First-principles data

Crystal & Space group & Case & Method & Remark & Result & measured \\
\hline
Ruddlesden-Popper barium orthostannate & I4/mmm & 3 GPa & AM05 & doubtful & hole conductivity effective mass (directional harmonic mean) 1.667 m₀ & - \\
ZnSiO3 & R32 & - & r2SCAN meta-GGA & doubtful & hole conductivity effective mass (directional harmonic mean) 1.300 m₀ & - \\
tetragonal bismuth oxyselenide & I4/mmm & uniaxially strained by -1.5% along [100] & OFR2 & - & hole conductivity effective mass (directional harmonic mean) 0.506 m₀ & unstrained Bi2O2Se (I4/mmm): hole mass 2.41 m_e (single crystal, longitudinal, ARPES) \\
Ag2CdSiS3Te & Cm & +2.4% biaxial strain in the (001) plane, other dimensions held & r2SCAN meta-GGA & - & hole conductivity effective mass (directional harmonic mean) 0.835 m₀; E$_{strain}$ 8.905 meV/atom; average in-plane stress (tensile positive) 2.462 GPa & - \\
Cs2CeI6 & P-3m1 & - & DFT (PBEsol) & - & hole conductivity effective mass (directional harmonic mean) 0.899 m₀ & - \\
monoclinic HfSn$_3$O$_8$ & P2 & 3 GPa & DFT (PBEsol) & doubtful & hole conductivity effective mass (directional harmonic mean) 2.393 m₀ & - \\
monoclinic Si$_2$H$_7$NS & Cc & +1.5% (001) biaxial strain & rVV10 & doubtful & hole conductivity effective mass (directional harmonic mean) 1.972 m₀ & - \\
trigonal Ca$_3$SrNb$_2$O$_9$ & P-3m1 & - & r2SCAN meta-GGA & doubtful & hole conductivity effective mass (directional harmonic mean) 1.896 m₀ & - \\
tetragonal Li$_5$PTe & P4/mmm & - & DFT (PBEsol) & - & hole conductivity effective mass (directional harmonic mean) 0.462 m₀; Hill shear modulus 29.77 GPa; Hill Young's modulus E$_H$ 69.83 GPa; elastic stiffness coefficient c$_{11}$ 88.95 GPa; elastic stiffness coefficient c$_{12}$ -6.19 GPa & - \\
CaPb2Te3 & C2/m & - & DFT (PBEsol) & doubtful & hole conductivity effective mass (directional harmonic mean) 0.778 m₀ & - \\
monoclinic C$_7$H$_7$NO$_2$S$_4$ & P2$_1$/c & - & r2SCAN+D3(BJ) & doubtful & hole conductivity effective mass (directional harmonic mean) 4.582 m₀ & - \\
rhombohedral Cd$_3$Al$_2$S$_5$Se & R3 & - & r2SCAN meta-GGA & - & hole conductivity effective mass (directional harmonic mean) 1.327 m₀ & - \\
C4H5NO3 & P212121 & - & r2SCAN+D3(BJ) & doubtful & hole conductivity effective mass (directional harmonic mean) 6.928 m₀ & - \\
LiH2I & P21/m & - & rev-vdW-DF2 & doubtful & hole conductivity effective mass (directional harmonic mean) 0.724 m₀ & - \\
trigonal Li$_2$ThBi$_2$ & P-3m1 & - & TM & - & hole conductivity effective mass (directional harmonic mean) 0.270 m₀ & - \\
trigonal Ga$_7$AlTe$_2$Se$_6$ & P3m1 & uniaxially strained by +2% along [1-100] & r2SCAN+D3(BJ) & - & hole conductivity effective mass (directional harmonic mean) 0.320 m₀; E$_{strain}$ 2.652 meV/atom; uniaxial stress (tension positive) 1.737 GPa & - \\
monoclinic ScS$_2$ & P2$_1$/c & at the lattice parameters of YS$_2$ & DFT (PBEsol) & - & hole conductivity effective mass (directional harmonic mean) 0.356 m₀ & - \\
orthorhombic tridymite (silica) & C222$_1$ & uniaxially strained by -2% along [100] & WC & doubtful & hole conductivity effective mass (directional harmonic mean) 2.529 m₀ & - \\
triclinic GeC$_2$N$_2$Se$_2$ & P-1 & - & rev-vdW-DF2 & doubtful & hole conductivity effective mass (directional harmonic mean) 0.816 m₀ & - \\
SnGeSe2 & Pmn21 & +1% uniaxial strain along [100] & r2SCAN meta-GGA & - & hole conductivity effective mass (directional harmonic mean) 0.275 m₀ & - \\
tetragonal Sr$_2$TaNbN$_2$O$_4$ & P4cc & - & r2SCAN meta-GGA & doubtful & hole conductivity effective mass (directional harmonic mean) 0.532 m₀ & - \\
monoclinic benzonitrile & Pc & - & r2SCAN+D3(BJ)-ATM & doubtful & hole conductivity effective mass (directional harmonic mean) 6.218 m₀ & - \\
monoclinic Ge$_2$ZnO$_2$Cl$_2$ & C2/m & - & r2SCAN meta-GGA & - & hole conductivity effective mass (directional harmonic mean) 1.766 m₀ & - \\
monoclinic W$_4$SeTe$_7$ & Pm & +2.4% strain along [100], no Poisson relaxation & DFT-LDA & - & hole conductivity effective mass (directional harmonic mean) 1.167 m₀ & - \\
LuAgS2 & I41md & - & LDA+U & - & hole conductivity effective mass (directional harmonic mean) 0.531 m₀ & - \\
orthorhombic lanthanum tantalate & Pbca & -2.4% (001) biaxial strain & r2SCAN meta-GGA & - & hole conductivity effective mass (directional harmonic mean) 1.066 m₀; E$_{strain}$ 17.45 meV/atom; average in-plane stress (tensile positive) -8.332 GPa & - \\
orthorhombic TiSn$_3$O$_8$ & Immm & -1% (001) biaxial strain & r2SCAN meta-GGA & - & hole conductivity effective mass (directional harmonic mean) 1.530 m₀; E$_{strain}$ 4.634 meV/atom; average in-plane stress (tensile positive) -5.968 GPa & - \\
orthorhombic CsCa$_2$BiO$_5$ & Immm & - & r2SCAN meta-GGA & doubtful: two programs disagree under PBEsol & hole conductivity effective mass (directional harmonic mean) 1.849 m₀ & - \\
triclinic C$_{11}$H$_{12}$FIN$_4$O$_3$ & P1 & 0.5 GPa & r2SCAN+rVV10 & - & hole conductivity effective mass (directional harmonic mean) 2.195 m₀ & - \\
tetragonal Ba$_2$Ca$_2$Sb$_2$Se & I4/mmm & - & DFT (PBEsol) & - & hole conductivity effective mass (directional harmonic mean) 0.387 m₀ & - \\
rhombohedral CAl$_4$Cl$_6$O & R3m & - & r2SCAN+D3(BJ) & doubtful & hole conductivity effective mass (directional harmonic mean) 1.533 m₀ & - \\
orthorhombic zinc silicon nitride & Pna2$_1$ & - & MS-B86bl & - & hole conductivity effective mass (directional harmonic mean) 1.130 m₀ & - \\